{"formula": "Re2CoGa", "sg": "F-43m, #216", "case": "at the lattice parameters of Mn2CoGa", "xc": "r2SCAN meta-GGA", "lowest optical phonon at the zone centre (negative if imaginary) [cm⁻¹]": 176.7}
{"formula": "Hg3CdSeTe3", "sg": "Pmm2, #25", "xc": "optB88-vdW", "volume [Å³ per atom]": 35.5}
{"formula": "MgZn5S4Te2", "sg": "Cm, #8", "xc": "PET-MAD-S 1.6 (machine-learned potential)", "remark": "without LO-TO splitting", "highest zone-center phonon frequency [cm⁻¹]": 348}
{"formula": "cubic diamond (C)", "case": "(110)-plane biaxial strain: +2.4%, cell clamped out of plane", "xc": "AIREBO (force field)", "energy relative to the unstrained cell [meV/atom]": 25.50, "mean in-plane stress, positive in tension [GPa]": 28.34}
{"formula": "Ta3TiV2C6", "sg": "P4mm", "xc": "DFT (PBEsol)", "elastic constant C33 [GPa]": 730.1, "elastic constant C44 [GPa]": 184.5, "Poisson's ratio (Hill average)": 0.214, "longitudinal speed of sound in a polycrystal [km/s]": 7.716, "transverse speed of sound in a polycrystal [km/s]": 4.655, "elastic Debye temperature [K]": 708.0}
{"formula": "Ca4PdPtAu2P4", "sg": "Imm2, #44", "xc": "HSEsol", "calculated band gap [eV]": 0.00}
{"formula": "KLiCdS2", "sg": "P3m1", "xc": "HSE06 hybrid DFT", "calculated smallest direct gap [eV]": 2.563}
{"formula": "BaSrCa2O2S2", "sg": "P3m1", "case": "on the lattice of BaSrCd2O2S2", "xc": "r2SCAN meta-GGA", "mean distance to the nearest neighbour [Å]": 2.341, "mean distance from the Ca site to its first shell of neighbours [Å]": 2.101}
{"formula": "CsAuMgTe2", "sg": "Cmme, #67", "case": "+1.5% isotropic strain within the (010) plane", "xc": "HSE06 hybrid DFT", "remark": "without LO-TO splitting", "highest zone-center phonon frequency [cm⁻¹]": 277}
{"formula": "Sb2SO6", "sg": "C2/c, #15", "case": "-2.25% isotropic strain within the (010) plane", "xc": "r2SCAN meta-GGA", "remark": "doubtful: two programs disagree under PBEsol", "lattice constant b [Å]": 4.835, "lattice constant c [Å]": 8.663}
{"formula": "Mn3Mo", "sg": "Immm", "case": "-2.4% biaxial strain in the (001) plane, other dimensions held", "xc": "DFT (PBEsol)", "lowest optical phonon at the zone centre (negative if imaginary) [cm⁻¹]": 147.3}
{"formula": "MoSiC2", "sg": "Pmn21", "xc": "DFT (PBEsol)", "formation energy [eV per atom]": 0.32}
{"formula": "ScGa2", "sg": "P6/mmm, #191", "xc": "HSE06 hybrid DFT", "volume [Å³ per atom]": 17.5, "expt.": "ScGa2 (Imma): volume = 18.06 Å³/atom (diffraction)"}
{"formula": "YFe2GeSi", "sg": "I4mm", "xc": "PBEsol+SOC", "density of states within about 0.2 eV of the Fermi level [states/eV per atom]": 0.974, "largest spin moment on one atom [μB]": 0.169, "largest orbital moment on one atom, in size [μB]": 0.005}
{"formula": "PbHfO3", "sg": "C2/m, #12", "xc": "HSE06 hybrid DFT", "calculated band gap [eV]": 3.20, "expt.": "PbHfO3 (perovskite, Pbam): band gap = 3.4 eV (optical measurement)"}
{"formula": "Sn2Pb5Si", "sg": "R3m", "xc": "DFT-LDA", "formation energy [eV per atom]": 0.31}
{"formula": "HgZnSSe", "sg": "P3m1, #156", "case": "+3% isotropic strain within the (0001) plane", "xc": "Stillinger-Weber (force field)", "volume [Å³ per atom]": 24.6}
{"formula": "Mg4SSe2Te", "sg": "P-4m2, #115", "case": "+1.6% uniaxial deformation along [110], cell otherwise fixed", "xc": "DFT (PBEsol)", "calculated band gap [eV]": 1.86}
{"formula": "PtMnTe4", "sg": "P2/m, #10", "xc": "HSE06 hybrid DFT", "remark": "not the ground state", "net magnetic moment [μB per atom]": 0.57}
{"formula": "Sr2CaSnTeSe3", "sg": "Pm, #6", "xc": "r2SCAN meta-GGA", "calculated band gap [eV]": 2.05}
{"formula": "τ-MnAl", "sg": "P4/mmm", "case": "+1% uniaxial strain along [100]", "xc": "BEEF-vdW", "remark": "without LO-TO splitting", "highest zone-center phonon frequency [cm⁻¹]": 330}
{"formula": "Zn3S2Se", "sg": "Cmc2_1, #36", "xc": "HSE06 hybrid DFT", "formation energy [eV per atom]": -0.93}
{"formula": "Cs2Co4Se3S", "sg": "Amm2, #38", "xc": "HSE06 hybrid DFT", "calculated band gap [eV]": 0.00}
{"formula": "TiNiGe", "sg": "Pnma", "case": "-0.75% biaxial strain in the (001) plane", "xc": "r2SCAN+rVV10", "energy relative to the unstrained cell [meV/atom]": 1.467, "mean in-plane stress, positive in tension [GPa]": -2.348}
{"formula": "Cs2HgGeSe4", "sg": "I-42m, #121", "xc": "HSE06 hybrid DFT", "calculated band gap [eV]": 2.60}
{"formula": "TlMgAlCl6", "sg": "P312, #149", "xc": "r2SCAN meta-GGA", "density [g/cm³]": 3.162, "mean distance to the nearest neighbour [Å]": 2.453, "lattice constant a [Å]": 6.301, "lattice constant c [Å]": 7.154, "mean distance from the Al site to its 6 nearest neighbours [Å]": 2.339}
{"formula": "CS2", "sg": "R-3c, #167", "case": "under an applied pressure of 4 GPa", "xc": "HSE06+D3(BJ)", "remark": "without LO-TO splitting", "highest zone-center phonon frequency [cm⁻¹]": 1614, "expt.": "CS2 (Cmce) at ambient pressure: highest zone-centre phonon = 1530 cm⁻¹ (ATR infrared)"}
{"formula": "V2W", "sg": "I4/mmm", "xc": "HISS", "calculated band gap [eV]": 0.00}
{"formula": "CaZn3Al", "sg": "I4mm, #107", "xc": "HSE06 hybrid DFT", "density of states within about 0.2 eV of the Fermi level [states/eV per atom]": 0.334}
{"formula": "A15 Mo3Ge", "xc": "DFT (PBEsol)", "formation energy [eV per atom]": -0.21, "expt.": "formation enthalpy = -21 kJ/mol, or -0.0544 eV/atom"}
{"formula": "Sc2VPd3", "sg": "P2/m, #10", "xc": "HSE06 hybrid DFT", "volume [Å³ per atom]": 17.1}
{"formula": "BaSr2In3Sn3H3", "sg": "R3, #146", "xc": "HSE06 hybrid DFT", "calculated band gap [eV]": 0.82}